First-principles data

1. V₂GeN (space group P6₃/mmc, no. 194): DFT-r2SCAN energy of formation -0.8 eV/atom
2. ordered HgSe₀.₈Te₀.₂ (space group R3m, no. 160): DFT-HSE06 energy of formation -0.3 eV/atom
3. ordered Mg₀.₅Cd₀.₂₅Zn₀.₂₅Se₀.₅S₀.₅ (space group Amm2, no. 38): MACE-MPA-0 (machine-learned potential) energy of formation -1.0 eV/atom
4. PdIn2SnBi (space group P3m1): PET-OMat-S (machine-learned potential) energy of formation -0.1 eV/atom
5. TaWIr6 (space group P4/mmm): DFT-HSE06 (remark: doubtful: it includes the strain energy of another functional's geometry) energy of formation -0.6 eV/atom
6. ordered Mg₀.₅Cd₀.₂₅Hg₀.₂₅Te (space group P3m1, no. 156): DFT-PBEsol energy of formation -0.5 eV/atom
7. CsIn₄I₅ (space group I4/m, no. 87): DFT (LDA) energy of formation -0.9 eV/atom
8. ordered HfS₀.₅SeTe₀.₅ (space group P3m1, no. 156): SCAN+rVV10 energy of formation -1.4 eV/atom
9. BiSbSSe2 (space group Cm): optB86b-vdW (remark: doubtful: it includes the strain energy of another functional's geometry) energy of formation -0.4 eV/atom
10. VIn3O4Cl4 (space group Fmm2): BEEF-vdW energy of formation -1.6 eV/atom
11. ordered Al₀.₅Ga₀.₅P₀.₃₇₅As₀.₅Sb₀.₁₂₅ (space group Pm, no. 6): DFT-r2SCAN energy of formation -0.5 eV/atom
12. Sc₆Al₂O (space group Fm3̄m, no. 225): r2SCAN+rVV10 energy of formation -1.0 eV/atom
13. NiPt3Al8 (space group Pm-3m): DFT-HSE06 energy of formation -0.9 eV/atom
14. ScCd₃AlO₆ (space group R3m, no. 160): DFT-PBEsol energy of formation -2.0 eV/atom
15. Zn₄La (space group I4/mmm, no. 139): DFT-PBEsol energy of formation -0.3 eV/atom; vs observed: Zn4La (Cmcm): formation enthalpy = -162 kJ/mol, or -0.3358 eV/atom (powder, 298 K, solution calorimetry in liquid tin)
16. NiMnCr₄Se₈ (space group F4̄3m, no. 216): DFT (LDA) (remark: doubtful: it includes the strain energy of another functional's geometry) energy of formation -0.3 eV/atom